Simulation summary

DFT (r2SCAN) gives YPd<sub>2</sub>Al<sub>3</sub> (space group P6/mmm, no. 191) a volume of 17.4 Å³/atom.
r2SCAN+rVV10 predicts that Mn<sub>3</sub>Hg<sub>13</sub>S<sub>4</sub> (space group C2/m, no. 12) has a volume of 22.4 Å³/atom.
DFT (r2SCAN) gives U<sub>2</sub>Si (space group C2/m, no. 12) (without spin polarization) a volume of 19.3 Å³/atom.
DFT (r2SCAN) predicts that Ca<sub>2</sub>Rh<sub>3</sub>As (space group R-3m, no. 166) has a volume of 17.5 Å³/atom.
DFT (r2SCAN) predicts that Cu<sub>3</sub>MgCoO<sub>6</sub> (space group C2, no. 5) has a volume of 10.1 Å³/atom.
r2SCAN+rVV10 predicts that Rb<sub>4</sub>RaAs<sub>2</sub> (space group P2<sub>1</sub>/m, no. 11) has a volume of 40.3 Å³/atom.
DFT (PBE) gives Cs2NaEuCl6 (space group Fm-3m) a volume of 33.3 Å³/atom.
DFT (r2SCAN) predicts that ordered Cd<sub>0.2</sub>Zn<sub>0.8</sub>Te (space group R3m, no. 160) has a volume of 29.8 Å³/atom.
DFT (r2SCAN) predicts that Nb<sub>3</sub>Ni<sub>20</sub>Be<sub>6</sub> (space group Fm-3m, no. 225) has a volume of 10.5 Å³/atom.
PBE0 predicts that beryllium metaphosphate (space group Fdd2, no. 43) has a volume of 12.6 Å³/atom. When BeP2O6 (P21/c) is measured, the volume is 11.51 Å³/atom (diffraction).
DFT (r2SCAN) gives CuBe<sub>2</sub>AlSe<sub>4</sub> (space group Pc, no. 7) a volume of 19.3 Å³/atom.
r2SCAN+rVV10 predicts that orthorhombic Al1 Cs1 Se5 Zn3 (space group P222₁, No. 17) has a volume of 25.2 Å³/atom.